formula, space group, case, functional, remark, net magnetization [μB per atom], experiment
FeCo₃Pt, No. 11, "(010) surface plane, 5.4 Å film", PBEsol, -, 1.8, -
MnPt5As, P4/mmm, -, LDA, -, 0.6, "saturation moment per atom 0.5059 μB (tetragonal MgPt5As-type, powder, 1.8 K, field-dependent magnetisation)"
CsNiBr₃, No. 194, -, HSE06, -, 0.4, -
CrRhAs, No. 189, "(101̄0) surface plane, 5.5 Å film", AM05, not the ground state, 1.2, -
L12 CrPt₃, No. 221, -, r2SCAN, -, 0.8, saturation moment per atom 0.63 μB (spontaneous magnetization)
IrRh₂Co₄, No. 12, "(100) surface plane, 8.5 Å film", HSE06, -, 1.5, -
Ti₂VSi₂, No. 127, "(100) surface plane, 9.6 Å film", LDA, -, 0.1, -
FeZn₂, No. 63, "(001) surface plane, 8.4 Å film", PBEsol, -, 0.7, -
Hg2MnTcF12, C2/m, -, LDA, doubtful, 0.2, -
Fr₂NaFeCl₆, No. 225, -, optPBE-vdW, -, 0.5, -
Cr₂CoB₂, No. 127, "(101) surface plane, 5.2 Å film", HSE06, -, 1.3, -
Rh₃Ni₅, No. 65, -, r2SCAN, doubtful, 0.9, -